How well do first-principles methods describe Heusler LuPd2Pb (Fm-3m)?

Lattice constant a: calculated: PBEsol 6.717 Å | measured: 6.73 Å (powder X-ray diffraction)